Calculated properties

formula, symmetry, expt., method, result
AgInS2, I41/amd, AgInS2 (I-42d): band gap 1.87 eV (300 K), HSE06, calculated VBM–CBM gap 0.00 eV
Fe2TiO5, Cc, -, r2SCAN+U, maximum altermagnetic spin splitting 0.20 eV; mean altermagnetic band splitting 0.053 eV; energy gain of the most stable altermagnetic configuration over the lowest non-altermagnetic one 32.0 meV per magnetic atom